{"formula": "hexagonal Zn₃NiZr₂", "sg": "P6₃/mmc, no. 194", "case": "point defect W_{Zr}, on 1 of 12 sublattice sites", "xc": "r2SCAN+SOC", "density of electronic states g(E) within roughly 0.4 eV on either side of the Fermi level [states/eV per atom]": 0.798}
{"formula": "ScHfRuCo", "sg": "P4mm", "xc": "r2SCAN meta-GGA", "K0 [GPa]": 148}
{"formula": "YAgS2", "sg": "P-421m", "xc": "DFT-LDA", "conduction-band effective mass [m_0]": 0.53}
{"formula": "hexagonal GaCrNbC(11-20) slab", "sg": "P6₃mc, no. 186", "case": "thickness t = 7.5 Å", "xc": "DFT (PBEsol)", "magnetic moment [Bohr magnetons per atom]": 0.2}
{"formula": "monoclinic Pb₆S₅Te", "sg": "P2/m, no. 10", "case": "point defect Sb_{Te}, on 1 of 4 sublattice sites", "xc": "r2SCAN meta-GGA", "remark": "doubtful", "energy of substitution [eV]": 1.4}
{"formula": "rhombohedral Ni₄Ti₃", "sg": "R-3, no. 148", "case": "point defect Na_{Ni} (14-fold site), on 1 of 16 sublattice sites", "xc": "TM", "density of electronic states g(E) within roughly 0.4 eV on either side of the Fermi level [states/eV per atom]": 0.954}
{"formula": "rhombohedral Al₇Nb₆", "sg": "R-3m, no. 166", "xc": "BEEF-vdW", "density of electronic states g(E) within roughly 0.4 eV on either side of the Fermi level [states/eV per atom]": 0.608}
{"formula": "ilmenite-type TiZnO₃", "sg": "R-3, no. 148", "case": "point defect Hf_{Zn}, 25% Hf substitution", "xc": "r2SCANh", "computed widest gap in the density of states around EF [eV]": 3.358, "computed electronic gap between occupied and empty levels [eV]": 0.843, "net μ_spin per cell [μ_B]": 2, "largest local magnetic moment (spin contribution) [μ_B]": 0.765, "measured": "undoped TiZnO3 (R-3): band gap = 3.1 eV"}
{"formula": "tetragonal Pd₆PtRh", "sg": "P4/mmm, no. 123", "case": "point defect V_{Rh}⁰, relative to the pure elements, supercell of 32 atoms", "xc": "DFT (PBEsol)", "defect formation enthalpy ΔHf [eV]": 1.1}
{"formula": "monoclinic Ni₃FeB₂", "sg": "C2, no. 5", "case": "point defect V_{B}⁰ (next to 2 B, 4 Fe and 4 Ni), relative to the pure elements, supercell of 36 atoms", "xc": "HSE06 hybrid DFT", "remark": "doubtful: it includes the strain energy of another functional's geometry", "defect formation enthalpy ΔHf [eV]": 0.5}
{"formula": "trigonal ordered Ge₁.₇₅Si₀.₂₅C", "sg": "P3m1, no. 156", "case": "point defect V_{Ge}⁰ (site 2 of 7), relative to the pure elements, supercell of 36 atoms", "xc": "PET-OMAD-S (machine-learned potential)", "defect formation enthalpy ΔHf [eV]": -1.3}
{"formula": "tetragonal RuW₂Ta₂", "sg": "I4/mmm, no. 139", "case": "point defect Ru_{Ta}⁰, 25-atom supercell", "xc": "MS2", "density of electronic states g(E) within roughly 0.4 eV on either side of the Fermi level [states/eV per atom]": 0.645}
{"formula": "InBi4Te7", "sg": "P-3m1", "xc": "optB88-vdW", "enthalpy of formation [eV atom⁻¹]": -0.3}
{"formula": "kotulskite (PdTe)", "sg": "P6₃/mmc, no. 194", "case": "(10-10) surface, thickness t = 7.2 Å", "xc": "rev-vdW-DF2", "WF [eV]": 4.9}
{"formula": "tetragonal Ga₂Sr₃O₆(1 0 1) slab", "sg": "I4/mmm, no. 139", "case": "thickness t = 3.8 Å", "xc": "HSE06 hybrid DFT", "mean distance to the closest neighbouring atom [angstrom]": 2.047, "film thickness measured between the outermost atomic centers [angstrom]": 3.294, "minimum nearest-neighbour distance [angstrom]": 1.841}
{"formula": "Zr3Pd4P4", "sg": "Immm", "case": "neutral Pd-on-Zr antisite (14-fold site), 33-atom cell", "xc": "HISS", "density of electronic states g(E) within roughly 0.4 eV on either side of the Fermi level [states/eV per atom]": 0.264}
{"formula": "tetragonal ZnTa₈(1 0 0) slab", "sg": "I4/mmm, no. 139", "case": "thickness t = 9.6 Å", "xc": "r2SCAN meta-GGA", "density of electronic states g(E) within roughly 0.2 eV on either side of the Fermi level [states/eV per atom]": 0.721}
{"formula": "trigonal Al₅NiPt₃", "sg": "P3m1, no. 156", "case": "point defect Fe_{Al} (site 4 of 5), on 1 of 20 sublattice sites", "xc": "MS-PBEl", "density of electronic states g(E) within roughly 0.4 eV on either side of the Fermi level [states/eV per atom]": 0.532, "spin polarisation of the electronic states near the Fermi level [%]": 1.43, "net μ_spin per cell [μ_B]": 3.006, "largest local magnetic moment (spin contribution) [μ_B]": 3.129}
{"formula": "tetragonal Fe₂Ge₃", "sg": "P-4c2, no. 116", "case": "point defect Si_{Ge} (5-fold site), on 1 of 24 sublattice sites", "xc": "r2SCAN meta-GGA", "energy of substitution [eV]": -0.5}
{"formula": "SrZnBiSb", "sg": "I4/mmm", "case": "(100) surface, 11.2 Å film", "xc": "r2SCAN meta-GGA", "WF [eV]": 4.0}
{"formula": "tetragonal TaZrScO₆", "sg": "P4₂nm, no. 102", "xc": "r2SCAN+D3(BJ)", "hole effective mass mh* harmonically averaged over directions [m_0]": 2.014}
{"formula": "orthorhombic PdNb₆Ta₅", "sg": "Immm, no. 71", "xc": "MACE-MPA-0 (machine-learned potential)", "lowest ω_opt(Γ) (< 0 if imaginary) [cm⁻¹]": 87.37}
{"formula": "D03 AlFe₃", "xc": "optB86b-vdW", "density of electronic states g(E) within roughly 0.4 eV on either side of the Fermi level [states/eV per atom]": 1.062, "spin polarisation of the electronic states near the Fermi level [%]": -23.03, "largest local magnetic moment (spin contribution) [μ_B]": 2.317, "measured": "ordered moment = 1.5 μB (for Fe)"}
{"formula": "IrPt3Ge4", "sg": "Pm", "case": "neutral Ge vacancy (next to 1 Ir and 5 Pt), 32-atom cell", "xc": "DFT (PBEsol)", "density of electronic states g(E) within roughly 0.4 eV on either side of the Fermi level [states/eV per atom]": 0.295}